When MoN (P63mc) at ambient pressure is measured, the volume is 10.01 Å³/atom (diffraction). PBEsol predicts that delta-MoN [P6_3mc, #186] (at 10 gigapascals) has a volume of 9.6 Å³/atom. mBEEF gives Ti4CrN4 [I4/m, #87] a net moment of 0.14 μB/atom. BEEF-vdW predicts that Cr5Cu [P4/mmm, #123] has a density of states within about 0.2 eV of the Fermi level of 1.063 states/eV per atom. r²SCAN predicts that LiNaTa2O6 [Amm2, #38] has a lattice constant a of 7.841 Å, a lattice constant b of 5.538 Å, a lattice constant c of 5.678 Å, a density of 6.571 g/cm³ and a mean distance to the nearest neighbour of 1.971 Å. WC gives Sr2Zn4GeSi3 [P-4m2, #115] an energy of formation of -0.35 eV/atom. SOGGA gives MoPt5Cu4 [P4/mmm] (-2% biaxial strain in the (001) plane) a calculated band gap of 0.00 eV. PET-OMat-S (machine-learned potential) gives Ca3In2As4 [C2/m] a lowest optical phonon at the zone centre (negative if imaginary) of 29.03 cm⁻¹. PBEsol gives Ag2AsOF5 [Imm2, #44] ((001) biaxial strain, ε∥ = +2%, ε⊥ = 0) a median energy of the optical transitions of 9.053 eV, an energy relative to the unstrained cell of 2.399 meV/atom and a mean in-plane stress, positive in tension of 1.622 GPa. PBEsol predicts that Sn4Pb2S3Te3 [P2/m, #10] has an energy of formation of -0.31 eV/atom. rVV10 gives C5H6N2O5 [P-1] (-2.4% biaxial strain in the (001) plane) a hole mass (harmonic mean over directions) of 2.309 m_e, an energy relative to the unstrained cell of 1.180 meV/atom and a mean in-plane stress, positive in tension of -0.845 GPa. r²SCAN predicts that SnSiSe [P4/nmm, #129] has a density of states within about 0.2 eV of the Fermi level of 0.259 states/eV per atom. PBEsol predicts that DyCu3B2 [P6/mmm, #191] has a volume of 11.6 Å³/atom. LDA gives MgLaPd2 [R-3m] a reflectance at 589 nm of 45.15 %, a refractive index at 589 nm of 2.370, an extinction coefficient at 589 nm of 2.435, a refractive index at 193 nm of 0.988 and an extinction coefficient at 193 nm of 1.630. LDA gives V3W6Mo2 [C2/m] a calculated band gap of 0.00 eV. PET-OMat-S (machine-learned potential) gives HfNb3N2 [P4mm, #99] an elastic constant C44 of 76.20 GPa, a Poisson's ratio (Hill average) of 0.328, a longitudinal speed of sound in a polycrystal of 5.720 km/s, a transverse speed of sound in a polycrystal of 2.896 km/s and an elastic Debye temperature of 401.2 K. PBEsol+D3(BJ) predicts that CH3I [P21/c] has a mean electron mass of 1.56 m_e.